compound, space group, system, theory, volume [Å³/atom], lab value
Li2NiW2O8, P-1, -, GGA-PBE, 11, volume = 10.34 Å³/atom (diffraction)
PtNiSi2, Pmc2_1, uniaxial strain ε = -1.5% along [001], GGA-PBE, 14, -
Ta2W2S5Se3, Pm, -, PBE+D3(BJ), 19, -
TaNbCo4, P-3m1, under biaxial strain of -2% in the (0001) plane, MACE-MPA-0 (machine-learned potential), 13, -
HgZn3S3Se, P3m1, -, GGA-PBEsol, 21, -
alpha-quartz SiO2, P3221, -, PET-OMat-S+D3(BJ) (machine-learned potential), 13, "volume = 12.56 Å³/atom (298 K, diffraction)"
WGeSi, Cm, uniaxial strain ε = +0.8% along [001], PET-OMat-S (machine-learned potential), 15, -
Zr6GaSn, P-6m2, -, PET-OMat-S (machine-learned potential), 22, -
SnGeTe4, Cmc2_1, under biaxial strain of -0.75% in the (010) plane, DFT-LDA, 29, -
LiInCl2, R-3m, pressure: 9 GPa, revPBE+D3, 18, -
Zr4Cr3N7, C2/m, -, SevenNet-l3i5 (machine-learned potential), 11, -
gamma-silicon nitride, -, under biaxial strain of -0.5% in the (001) plane, GGA-PBEsol, 8, "unstrained Si3N4 (P63/m): volume = 10.39 Å³/atom (200 K, diffraction)"